Simulation summary

[r2SCAN+rVV10] Ho2AlS [Cmcm]: volume = 22.1 Å³/atom
[DFT-r2SCAN] FeCoB2 [Pmc2_1]: volume = 7.8 Å³/atom
[DFT-HSE06] La3Ga5HfO14 [P321]: volume = 13.4 Å³/atom
[DFT-r2SCAN] Er2Fe3Ga [R-3m]: volume = 16.6 Å³/atom
[HSE06+D3] Sb2OS2 [P4/nmm]: volume = 19.1 Å³/atom [experiment: Sb2OS2 (P-1): volume 21.36 Å³/atom (diffraction)]
[DFT-r2SCAN] ScTa5C5 [C2/m]: volume = 12.1 Å³/atom
[DFT-r2SCAN] Fe5Ir7 [I-4m2]: volume = 13.4 Å³/atom
[DFT-r2SCAN] Nb5SiB2 [I4/mcm]: volume = 14.2 Å³/atom
[DFT-r2SCAN] Ba2MnZn2Sb2O2 [I4/mmm]: volume = 21.6 Å³/atom
[DFT-r2SCAN] hexagonal diamond Si: volume = 20.1 Å³/atom [experiment: Si (Fd-3m): volume 20.02 Å³/atom (300 K, diffraction)]
[r2SCAN+rVV10] CdSn2As2 [R-3m]: volume = 25.0 Å³/atom
[HSE06+D3] CuPt-ordered GaAs0.5P0.5: volume = 20.9 Å³/atom
[r2SCAN+rVV10] La5N4H [C2/m]: volume = 18.3 Å³/atom
[DFT-r2SCAN] Sc2SiSe [Cmcm]: volume = 19.2 Å³/atom
[DFT-r2SCAN] Hf2WSi2 [P4/mbm]: volume = 16.5 Å³/atom
[DFT-r2SCAN] YMn4Ga4Al4 [I4/mmm]: volume = 15.7 Å³/atom
[DFT-r2SCAN] Li2O [Pnma]: volume = 7.6 Å³/atom [experiment: Li2O (Fm-3m): volume 8.26 Å³/atom (diffraction)]
[DFT-r2SCAN] Sc3MgAg4 [I4/mmm], spin-restricted: volume = 19.4 Å³/atom
[DFT-r2SCAN] Pd5AuSn3 [P6_3/mcm]: volume = 17.2 Å³/atom
[DFT-r2SCAN] Hf2ZrZnN [Cmcm]: volume = 16.5 Å³/atom
[DFT-r2SCAN] orthorhombic NdFeO3: volume = 11.8 Å³/atom [experiment: volume 11.82 Å³/atom (293 K, diffraction)]
[DFT-r2SCAN] Ba5Bi3O [I4/mcm]: volume = 39.3 Å³/atom
[r2SCAN+rVV10] CdTl [P4/nmm]: volume = 25.4 Å³/atom
[r2SCAN+rVV10] TaSb3O7 [P1]: volume = 14.7 Å³/atom
[r2SCAN+rVV10] Y2O2Se [I4/mmm]: volume = 17.4 Å³/atom
[DFT-r2SCAN] LaMn2Si2 [I4/mmm]: volume = 18.5 Å³/atom [experiment: volume 18.03 Å³/atom (diffraction)]
[DFT-HSE06] LuBiS3 [R3c]: volume = 25.8 Å³/atom
[DFT-r2SCAN] Heusler ScCo2Sn: volume = 15.0 Å³/atom [experiment: volume 14.81 Å³/atom (diffraction)]
[DFT-r2SCAN] Ga4TiO8 [C2/m]: volume = 11.2 Å³/atom
[DFT-r2SCAN] Cu2MnSiS4 [Pmn2_1]: volume = 18.4 Å³/atom
[DFT-r2SCAN] Ba2MgSi2O7 [P-42_1m]: volume = 15.2 Å³/atom
[DFT-r2SCAN] WRh3 [P6_3/mmc]: volume = 14.0 Å³/atom [experiment: volume 14.00 Å³/atom (diffraction)]